First-principles data

## Hf3SnO8 [R-3m, rhombohedral], under 15 GPa
r²SCAN+rVV10 results
calculated E_gap: 3.91 eV

## antimony trifluoride (SbF3) [Ama2, orthorhombic]
HSEsol results
calculated E_gap: 5.53 eV
observed: optical gap 4.3 eV (UV-vis-NIR absorption edge)

## TiS [P-6m2]
HSE results
calculated E_gap: 0.00 eV

## C7Cl5N [Pc, monoclinic]
DFT-LDA results
calculated E_gap: 2.97 eV

## ScYSe3 [P21/m, monoclinic]
HSE results
calculated E_gap: 1.92 eV

## Ba2FePbN6 [P4/mmm, tetragonal]
HSE results
calculated E_gap: 0.00 eV

## CdPbHg6Se8 [Pm, monoclinic]
HSE results
calculated E_gap: 0.54 eV

## Ca2La2Pd2CuAg [Cm, monoclinic]
HSE12s+SOC results
calculated E_gap: 0.00 eV

## InAl3N3P [Cm, monoclinic]
AM05 results
calculated E_gap: 0.00 eV

## MgPb2 [Pnma, orthorhombic]
HISS results
calculated E_gap: 0.00 eV

## In3Ga5Se5S3 [P3m1, trigonal], under 1 GPa
HSE06+D3 results
calculated E_gap: 1.68 eV

## Mn3FeAl4 [P4/mmm], -1.5% uniaxial strain along [001]
GGA-PBEsol results
calculated E_gap: 0.00 eV

## Cd2CoPtN [P4/mmm, tetragonal]
TM results
calculated E_gap: 0.00 eV

## HfZr2TiS8 [C222, orthorhombic]
HSE results
calculated E_gap: 0.66 eV

## Mg2Sn5S5Se2 [R3m], -2.4% biaxial strain in the (10-10) plane, other dimensions held
HSE results
calculated E_gap: 0.00 eV

## In2Ga5PSb6 [R3m, rhombohedral], under 1 GPa
PBEsol+D3 results
calculated E_gap: 0.00 eV

## In3Ga4P6As [Cm], -2.25% biaxial strain in the (100) plane
HSE results
calculated E_gap: 1.90 eV

## 1T-Nb2CS2, under 1.5 GPa
rev-vdW-DF2 results
calculated E_gap: 0.00 eV
observed: Nb2CS2 (MXene) at ambient pressure: band gap 0 eV (a metal, no gap)

## Ca6Y2O [Fm-3m], on the lattice of Ca6Sc2O
HISS results
calculated E_gap: 0.00 eV

## Co6Mg3Al2Si [Immm], at 3 GPa
HSE results
calculated E_gap: 0.00 eV

## Tl2CdSiS4 [I-42m, tetragonal], in the Tl2CdGeS4 lattice
HSE results
calculated E_gap: 1.76 eV

## Nb3Sb [Pm-3n, cubic], uniaxial strain ∥ [001]: +1%
GGA-PBEsol results
calculated E_gap: 0.00 eV
observed: unstrained Nb3Sb (A15, Pm-3n): band gap 0 eV (a metal, no gap)

## silver(II) fluoride (AgF2) [Cmce, orthorhombic], (010)-plane biaxial strain: +0.5%
HSE06+D3(BJ) results
calculated E_gap: 0.00 eV
observed: unstrained AgF2 (alpha-AgF2, Pbca): band gap 2.2 eV (ceramic, spectroscopic ellipsometry)

## AgCuIn2Se4 [I-42m, tetragonal]
HSE results
calculated E_gap: 0.62 eV
observed: AgCuIn2Se4 (alloy, I-42d): band gap 1.09 eV (film, 300 K, optical transmission)